DFT results

Q: What does HSE06@PBE give for ordered AlAs0.25P0.75 in P-43m?
A: The calculated VBM–CBM gap is 2.0 eV.

Task: estimate the HSEsol result for a (100) slab of Mg2CdHg2S5 in I-4m2 (4.1 Å film) (remark: doubtful: the cells may differ in a second way, such as a distortion that only some of them made, so their differences needn't come from the stated change).
Answer: calculated Eg^dir 2.792 eV

Task: estimate the GGA-PBEsol result for Br substituting for S in ZnS in R3m (under -1% of biaxial strain in the (111) plane, 1 in 16).
Answer: lattice parameter along the a axis 3.748 Å, lattice parameter c 9.528 Å, mean distance between the dopant and its 4 nearest neighbours 2.613 Å and relative variation of the volume per atom 2.038 %

Q: What does GGA-PBE give for the Cd_Ga defect in zincblende gallium arsenide (1 in 16)?
A: The lattice parameter along the a axis is 5.788 Å, the mean distance between the dopant and its 4 nearest neighbours is 2.609 Å and the relative variation of the volume per atom is 1.068 %.

Task: estimate the optB86b-vdW result for a (11-20) slab of BeZnO2 in P3m1 (8.9 Å film).
Answer: electron affinity (EA) 3.8 eV

Q: What does GGA-PBEsol give for the neutral V_W defect in TaWSi4 in C2/m (36-atom cell, from the pure elements)?
A: The defect formation energy is 3.9 eV.

Task: estimate the DFT-LDA result for ordered In0.75Ga0.25Sb in P-43m.
Answer: atomic volume 32 Å^3/atom

Q: What does MS2 give for a (100) slab of TaNO in C2/m (6.2 Å film)?
A: The electron affinity (EA) is 4.9 eV.

Q: What does GGA-PBEsol give for cubic tin telluride?
A: The shear modulus (VRH average) is 31.78 GPa, the E_VRH is 78.30 GPa, the stiffness matrix element C11 is 141.5 GPa, the stiffness matrix element C12 is 2.23 GPa, the stiffness matrix element C44 is 17.62 GPa and the Poisson's ratio νH in the Hill approximation is 0.232.
Experiment gives it a shear modulus of 19.7 GPa (ultrasonic pulse echo), a Young's modulus of 51.2 GPa (ultrasonic pulse echo), a C11 of 109.3 GPa (298 K), a C12 of 2.1 GPa (cubic, 293 K), a C44 of 11.72 GPa (298 K) and a Poisson's ratio of 0.267 (isotropic average of measured elastic constants).

Task: estimate the HSE06@PBE result for a (001) slab of ordered Hf0.5Zr0.5O2 in P2_1 (15.8 Å film).
Answer: calculated VBM–CBM gap 4.5 eV

Q: What does HSE06@PBE give for a (110) film of HgTe (about 12 Å thick)?
A: The calculated Eg^dir is 0.987 eV.

Q: What does GGA-PBEsol give for the (001) surface of rock-salt SnAs in Fm-3m (17.1 Å film)?
A: The nearest-neighbor distance averaged over all atoms is 2.810 Å, the film thickness (nucleus to nucleus) is 14.47 Å and the shortest interatomic contact is 2.753 Å.

Q: What does GGA-PBEsol give for the neutral V_P defect (next to 6 Hf and 3 Ru) in HfRuP in P31m (27-atom cell, from the pure elements)?
A: The defect formation energy is 4.3 eV.

Task: estimate the GGA-PBEsol result for a neutral S vacancy in galena (PbS) in Fm-3m (32-atom cell, Pb-rich).
Answer: defect formation energy 1.0 eV

Task: estimate the PBE0@PBE result for a (110) slab of hafnium silicate in I4_1/amd (4.7 Å film).
Answer: calculated Eg^dir 6.453 eV

Task: estimate the PET-OMat-S+D3(BJ) (machine-learned potential) result for the neutral V_O defect in zincite (zinc oxide) (36-atom cell, Zn-rich).
Answer: defect formation energy 0.9 eV

Task: estimate the PET-OMat-S (machine-learned potential) result for a vanadium-on-Ti substitution in TiTaSi4 in F222 (1 in 6).
Answer: energy of substitution 0.4 eV

Q: What does PBE+D3(BJ) give for a two-dimensional crystal of Sb2Se2Te in R3m (2 layers)?
A: The calculated VBM–CBM gap is 0.3 eV.

Task: estimate the rev-vdW-DF2 result for SnGeS2Se2 in Pm (remark: doubtful: the gap is so narrow that the bands may be inverted).
Answer: harmonic mean of the directional hole effective masses 0.543 mₑ

Q: What does HSE give for a (010) slab of lead telluride in P6_3/mmc (7.7 Å film)?
A: The calculated Eg^dir is 1.090 eV.
Measurements on bulk PbTe (rocksalt, Fm-3m) find a smallest direct gap of 0.32 eV (300 K, direct).

Task: estimate the HSE06@PBE result for a (001) slab of rocksalt magnesium selenide (10.9 Å film).
Answer: electron affinity (EA) 3.0 eV

Q: What does PBE+D3(BJ) give for a (010) slab of Rh2O3(II)-type alumina (4.8 Å film) (remark: doubtful: it includes the strain energy of another functional's geometry)?
A: The surface formation energy is 2.3 J m⁻².
In experiments on Al2O3 (phase not stated), the mean surface energy is 0.905 J/m² (face).

Task: estimate the GGA-PBE result for the neutral V_Mg defect in ordered Mg0.5Zn0.5O in R-3m (28-atom cell) (remark: doubtful).
Answer: total spin moment per cell 1.99 μB

Q: What does r²SCAN give for the neutral V_Ir defect (next to 1 Al, 4 Be and 3 Ga) in Be2Ir4GaAl in R-3m (32-atom cell)?
A: The electronic density of states near the Fermi level (within about 0.4 eV) is 0.309 states/eV per atom.

Q: What does GGA-PBE give for CaBe2Ge2 in P4/nmm?
A: The electronic density of states near the Fermi level (within about 0.4 eV) is 0.146 states/eV per atom.

Task: estimate the PBE+D3(BJ) result for BiSb3Se2Te4 in Cm.
Answer: enthalpy of formation -0.2 eV atom⁻¹

Task: estimate the r²SCAN result for a (11-20) slab of In3AsSb2 in P-3m1 (6.2 Å film) (remark: doubtful).
Answer: electronic density of states near the Fermi level (within about 0.2 eV) 0.619 states/eV per atom

Task: estimate the SevenNet-l3i5 (machine-learned potential) result for the neutral Cu_i defect in InGa4AlSb6 in R3 (24-atom cell, from the pure elements).
Answer: defect formation energy 0.6 eV

Task: estimate the PET-OMAD-S (machine-learned potential) result for Cu3Au-type Ag3Au.
Answer: atomic volume 17 Å^3/atom

Q: What does MACE-MPA-0 (machine-learned potential) give for a (010) slab of In2AlPAs2 in Imm2 (6.2 Å film)?
A: The surface formation energy is 0.5 J m⁻².

Task: estimate the GGA-PBE result for a neutral O interstitial in TaN in P-62m (36-atom cell).
Answer: electronic density of states near the Fermi level (within about 0.4 eV) 0.103 states/eV per atom

Task: estimate the GGA-PBEsol result for yttrium niobate in P2_1.
Answer: lattice parameter along the a axis 5.161 Å, b lattice parameter 5.178 Å and lattice parameter c 5.334 Å